{"formula": "K4Mo2O6S2·3H2O", "sg": "C2/c, No. 15", "xc": "r²SCAN", "calculated minimum direct band gap [eV]": 3.60}
{"formula": "AgRhBr4", "sg": "C2/m, No. 12", "xc": "HSE", "calculated minimum direct band gap [eV]": 1.98, "calculated electronic band gap E_g with SOC included [eV]": 1.37}
{"formula": "K2RuCl6 (potassium hexachlororuthenate(IV))", "sg": "C2/m, No. 12", "xc": "HSE", "calculated minimum direct band gap [eV]": 1.79}
{"formula": "S2I2O11 (iodyl disulfate)", "sg": "Pna21, No. 33", "xc": "HSE", "calculated minimum direct band gap [eV]": 4.39, "calculated electronic band gap E_g with SOC included [eV]": 4.26, "calculated direct gap E_g,dir with spin-orbit coupling included [eV]": 4.29}
{"formula": "C12H11CdN5O6", "sg": "P-1, No. 2", "xc": "HSE", "calculated minimum direct band gap [eV]": 4.47, "calculated electronic band gap E_g with SOC included [eV]": 4.47}
{"formula": "Cs3Tl(SeO3)2", "sg": "P-3m1, No. 164", "xc": "HSE", "calculated minimum direct band gap [eV]": 4.02, "calculated electronic band gap E_g with SOC included [eV]": 3.57, "calculated direct gap E_g,dir with spin-orbit coupling included [eV]": 3.57}
{"formula": "LiFe(SeO3)2", "sg": "I-42d, No. 122", "xc": "r2SCAN+U", "calculated minimum direct band gap [eV]": 2.87}
{"formula": "ZrTe2Br5", "sg": "C2/m, No. 12", "xc": "HSE", "calculated minimum direct band gap [eV]": 1.54, "calculated electronic band gap E_g with SOC included [eV]": 1.44, "calculated direct gap E_g,dir with spin-orbit coupling included [eV]": 1.54}
{"formula": "C30H44N2O4", "sg": "P-1, No. 2", "xc": "HSE", "calculated minimum direct band gap [eV]": 2.95, "calculated electronic band gap E_g with SOC included [eV]": 2.88}
{"formula": "CaAgScSe3", "sg": "Cmcm, No. 63", "xc": "HSE", "calculated minimum direct band gap [eV]": 1.92, "calculated electronic band gap E_g with SOC included [eV]": 1.67}
{"formula": "CsAlBr4 (cesium tetrabromoaluminate)", "sg": "Pnma, No. 62", "xc": "HSE", "calculated minimum direct band gap [eV]": 5.63, "calculated electronic band gap E_g with SOC included [eV]": 5.56}
{"formula": "Ba5Bi5O13", "sg": "C2, No. 5", "xc": "r²SCAN", "calculated minimum direct band gap [eV]": 0.64, "calculated electronic band gap E_g with SOC included [eV]": 0.63}
{"formula": "Al2AmBr8", "sg": "P2/c, No. 13", "xc": "r2SCAN+rVV10", "calculated minimum direct band gap [eV]": 1.36, "calculated electronic band gap E_g with SOC included [eV]": 0.72}
{"formula": "Ce2NI3", "sg": "C2/m, No. 12", "xc": "HSE", "calculated minimum direct band gap [eV]": 1.60}
{"formula": "RbGaCr2O8", "sg": "C2/m, No. 12", "xc": "HSE", "calculated minimum direct band gap [eV]": 3.92, "calculated electronic band gap E_g with SOC included [eV]": 3.76}
{"formula": "BaCa2Si3O9", "sg": "P-1, No. 2", "xc": "HSE", "calculated minimum direct band gap [eV]": 6.51, "calculated electronic band gap E_g with SOC included [eV]": 6.51}
{"formula": "RbNa2AlH6", "sg": "R3", "xc": "HSE", "calculated minimum direct band gap [eV]": 4.18, "calculated electronic band gap E_g with SOC included [eV]": 3.67}
{"formula": "TlCu2SnF8", "sg": "P-1, No. 2", "xc": "HSE", "calculated minimum direct band gap [eV]": 0.57, "calculated electronic band gap E_g with SOC included [eV]": 0.52}
{"formula": "YFe3(BO3)4 (yttrium iron borate)", "sg": "P3121, No. 152", "xc": "r2SCAN+U", "calculated minimum direct band gap [eV]": 2.69}
{"formula": "Li3TlTiS4", "sg": "P-43m, No. 215", "xc": "HSE", "calculated minimum direct band gap [eV]": 3.60, "calculated electronic band gap E_g with SOC included [eV]": 3.51, "calculated direct gap E_g,dir with spin-orbit coupling included [eV]": 3.51}
{"formula": "TiMnIrGa", "sg": "I-4m2, No. 119", "xc": "r²SCAN", "calculated minimum direct band gap [eV]": 0.15, "calculated electronic band gap E_g with SOC included [eV]": 0.10}
{"formula": "Al2Se2S", "sg": "I41md", "xc": "HSE", "calculated minimum direct band gap [eV]": 3.50, "calculated electronic band gap E_g with SOC included [eV]": 3.46}
{"formula": "Cs4PbO3", "sg": "P21, No. 4", "xc": "HSE", "calculated minimum direct band gap [eV]": 2.90, "calculated electronic band gap E_g with SOC included [eV]": 2.89, "calculated direct gap E_g,dir with spin-orbit coupling included [eV]": 2.91}
{"formula": "K2ZnSe2", "sg": "Ibam", "observed": "band gap = 3.4 eV (powder, diffuse reflectance)", "xc": "HSE", "calculated minimum direct band gap [eV]": 3.30, "calculated electronic band gap E_g with SOC included [eV]": 3.18, "calculated direct gap E_g,dir with spin-orbit coupling included [eV]": 3.18}
{"formula": "BaMo(AsO4)2", "sg": "P-3, No. 147", "xc": "HSE", "calculated minimum direct band gap [eV]": 2.21}
{"formula": "Hf2ZrAu4Sn4", "sg": "I-42m, No. 121", "xc": "HSE", "calculated minimum direct band gap [eV]": 1.16, "calculated electronic band gap E_g with SOC included [eV]": 0.64, "calculated direct gap E_g,dir with spin-orbit coupling included [eV]": 1.05}
{"formula": "Rb2AgFeCl6", "sg": "Fm-3m, No. 225", "xc": "HSE", "calculated minimum direct band gap [eV]": 2.05}
{"formula": "La2CuTiSe5", "sg": "Cmc21", "xc": "HSE", "calculated minimum direct band gap [eV]": 1.37}
{"formula": "Tl2SiS3", "sg": "C2/m, No. 12", "observed": "Tl2SiS3 (P-1): band gap = 2.6 eV", "xc": "HSE", "calculated minimum direct band gap [eV]": 2.52, "calculated electronic band gap E_g with SOC included [eV]": 2.35, "calculated direct gap E_g,dir with spin-orbit coupling included [eV]": 2.36}
{"formula": "RbSnF5", "sg": "C2/c", "xc": "HSE", "calculated minimum direct band gap [eV]": 7.24, "calculated electronic band gap E_g with SOC included [eV]": 7.24, "calculated direct gap E_g,dir with spin-orbit coupling included [eV]": 7.24}
{"formula": "ZnCr2PaO8", "sg": "F222, No. 22", "xc": "HSE", "calculated minimum direct band gap [eV]": 2.20, "calculated electronic band gap E_g with SOC included [eV]": 2.13}
{"formula": "Na2DyBiS4", "sg": "P2/m, No. 10", "xc": "HSE", "remark": "4f levels left out", "calculated minimum direct band gap [eV]": 2.89}